Simulation summary

Calculations on Ag₃In₃SnSb (Pm) (ε_biax = +2.4% in the (010) plane) with DFT (LDA) yield a mean biaxial stress (tension positive) of 1.127 GPa.
Calculations on PbGe2SiO8 (Cmmm) (on the lattice of SnGe2SiO8) with WC yield a calculated E_gap of 1.2 eV.
With GFN1-xTB (tight binding), we obtain for Al₂AsP (P3m1) (ε_biax = -1.5% in the (10-10) plane) a ΔE vs. the undeformed cell of 3.982 meV/atom and a mean biaxial stress (tension positive) of -2.008 GPa.
Calculations on Y₃Fe₅Ge (Imma) with DFT (PBE) yield a net spin moment of 1.1 μB per atom.
With MACE-MPA-0 (machine-learned potential), we obtain for Nb₄WC₂N₃ (P-6m2) (remark: without LO-TO splitting) a maximum zone-center phonon frequency (no LO-TO splitting) of 603 1/cm.
Calculations on MnCo (P-6m2) with DFT (r2SCAN) yield a volume per atom of 10 Å^3/atom.
Calculations on Pb₂HfTiO₆ (P4/mmm) with PBE0 yield a calculated E_gap of 3.6 eV.
Calculations on ScTaNO (P-6m2) (in the ScTaCO lattice) with DFT (PBE) yield a density of states N(E) averaged over approximately EF ± 0.2 eV of 0.656 states/eV per atom.
With DFT (r2SCAN), we obtain for In2PAs (F-43m) an electron band mass of 0.04 m0.
With DFT (PBE), we obtain for InGaAl₄N₆ (Cm) (ε_biax = -2% in the (010) plane) a hole effective mass (harmonic mean over directions) of 0.622 m0, a ΔE vs. the undeformed cell of 10.58 meV/atom and a mean biaxial stress (tension positive) of -7.174 GPa.
With EAM (force field), we obtain for CoAuAl₃ (P3m1) ([0001] axis strained uniaxially by -2%) a ΔE vs. the undeformed cell of 1.985 meV/atom and an axial stress under uniaxial loading (tensile positive) of -1.912 GPa.
Calculations on LaSi₂TaO₈ (I-4m2) with r2SCAN+D3(BJ)-ATM yield a calculated E_gap of 3.4 eV.
Calculations on m-Li₂ZrO₃ (ε_biax = -0.5% in the (001) plane) with rigid-ion Morse (force field) yield a volume per atom of 10 Å^3/atom.
With DFT (PBE), we obtain for NbWS4 (P-6m2) (+2.25% shear strain between [1-100] and [11-20]) a density of states N(E) averaged over approximately EF ± 0.2 eV of 0.419 states/eV per atom.
With DFT (PBEsol), we obtain for GdPd₃ (Pm-3m) ((110)-plane biaxial strain: +1.6%, cell clamped out of plane) (remark: doubtful) a density of states N(E) averaged over approximately EF ± 0.2 eV of 0.439 states/eV per atom and a spin polarization P close to the Fermi level of -2.68 %.
Calculations on Sc₅AlN₆ (C2/m) with DFT (r2SCAN) yield a calculated E_gap of 0.5 eV.
With DFT (LDA), we obtain for YGaN₂ (P-4m2) (in the InGaN₂ lattice) a calculated smallest direct gap of 1.804 eV.
Calculations on Zr₄Al₃ (P6/mmm) with LAK yield a density of states N(E) averaged over approximately EF ± 0.2 eV of 0.414 states/eV per atom.
Calculations on MnGa4 (Im-3m) (+3.6% biaxial strain in the (001) plane) with LDA (VWN) yield a density of states N(E) averaged over approximately EF ± 0.4 eV of 0.431 states/eV per atom and a maximum local spin moment of 0.993 Bohr magnetons. In experiments on MnGa4 (Im-3m), the ordered moment is 0.8 μB (for Mn, at 1.5 K, by neutron powder diffraction, on a polycrystal).
With DFT (PBEsol), we obtain for CaZn₃O₄ (C2/m) (remark: doubtful) a hole effective mass (harmonic mean over directions) of 0.836 m0.
Calculations on Ti₂MoWFe₈ (P3m1) with PET-OMat-S (machine-learned potential) yield a Voigt–Reuss–Hill shear modulus of 77.27 GPa, an E_Hill of 196.9 GPa, a single-crystal elastic constant C11 of 252.6 GPa, a single-crystal elastic constant C12 of 80.47 GPa, a single-crystal elastic constant C13 of 93.49 GPa and a single-crystal elastic constant C33 of 268.9 GPa.
Calculations on Al₂B₂As₃P (P-6m2) with r2SCAN+D3(BJ) yield a volume per atom of 19 Å^3/atom.
Calculations on Al3B5As8 (Pmm2) with rev-vdW-DF2 (remark: doubtful) yield a unit cell dimension b of 7.252 Å.
With DFT (PBEsol), we obtain for orthorhombic perovskite MgGeO₃ ([001] axis strained uniaxially by +1.5%) a calculated smallest direct gap of 2.999 eV. When unstrained MgGeO3 (Pbca) is measured, the optical gap is 5.68 eV (polycrystal, 295 K, diffuse reflectance).